Simulation summary

Crystal  Space group  Case  Method  Remark  Result  experimental value
BAlAsSb  Pmm2  -  MACE-MPA-0 (machine-learned potential)  doubtful: it relaxed to a cell whose proportions differ from the given one's by over 8%  compression modulus 79 GPa  -
HfNb2N3  I4/mmm  -  rev-vdW-DF2  doubtful: it includes the strain energy of another functional's geometry  formation enthalpy -1.55 eV per atom  -
Sr2CrReO6  Fm-3m  -  PBE  doubtful  a-axis lattice constant 7.855 Å; calculated density 6.981 g/cm^3; average nearest-neighbor distance 2.126 Å  a = 7.815 Å (powder, X-ray diffraction)
ThVB4  Cmmm  -  PET-MAD-S 1.6 (machine-learned potential)  without LO-TO splitting  highest Γ-point phonon frequency 916 cm-1  -
ScTe  P63/mmc  +3% uniaxial strain along [11-20]  PBEsol  -  average volume per atom 24.6 Å^3/atom  unstrained ScTe (P63/mmc): volume 24.71 Å³/atom (293 K, diffraction)
ordered In0.125Ga0.375Al0.5N  Cm  -  PBEsol  -  average volume per atom 11.4 Å^3/atom  -
LaCeBr6  P-6  +1.5% [0001] uniaxial strain  PBE  doubtful  energy relative to the unstrained structure 0.505 meV per atom  -
ordered CoGe0.25Si0.75  P21  +2.4% [010] uniaxial strain  r2SCAN+rVV10  -  density of states N(E) averaged over approximately EF ± 0.4 eV 0.483 states/eV per atom  -
BaMgF2I2  Cm  -  PBE  -  me* 0.53 m₀  -
cubic perovskite KZnF3  Pm-3m  -  PBEsol+D3(BJ)  -  calculated direct band gap 5.690 eV  -
ordered CdS0.75Se0.25  Pmm2  under biaxial strain of +0.8% in the (001) plane  PBEsol  -  average volume per atom 25.7 Å^3/atom  -
Ni3S4  Fd-3m  -  PET-OMat-S (machine-learned potential)  -  average volume per atom 15.0 Å^3/atom  volume 16.05 Å³/atom (diffraction)